Simulation summary

PBEsol run on VRu₇ (P-6m2) finished: mean atomic volume = 13 Å³ per atom
r2SCAN run on In₂HfBr₂I₄ (C2/m) finished: electron band mass = 1.09 m_0
r2SCAN+rVV10 run on Ta₃Ni (Pm-3n), on the lattice of Ta3Pd finished: total magnetic moment per atom = 0.0 μB/atom
RPA@r2SCAN run on CaPdGaGe (R3m) finished: E_form = -0.5 eV per atom
vdW-DF-cx run on CaZn (Pm-3m) finished: c44 = 36.24 GPa, ν_VRH = 0.320, longitudinal wave speed cL in a polycrystal = 4.481 km s⁻¹, polycrystalline transverse sound velocity = 2.305 km s⁻¹, θD^el = 271.9 K
HSE06 run on Ti2IrSi2 (P4/mbm) finished: density of states N(E) averaged over approximately EF ± 0.2 eV = 0.315 states/eV per atom, shear modulus (VRH average) = 137.0 GPa, Young's modulus (Voigt–Reuss–Hill average) = 335.6 GPa, c11 = 424.0 GPa, c12 = 151.6 GPa, c13 = 105.7 GPa
HSE06 run on Ta3MoCo2Cu2 (P4mm) (remark: without LO-TO splitting) finished: highest phonon wavenumber at q = 0 (without LO–TO splitting) = 236 cm-1
LDA+U run on α-MnMoO4-type CrVO4 (C2/m) finished: calculated bandgap energy = 1.7 eV; vs experiment: CrVO4 (orthorhombic CrVO4-type (phase III), Cmcm): band gap 2.62 eV (powder, 300 K, optical absorption)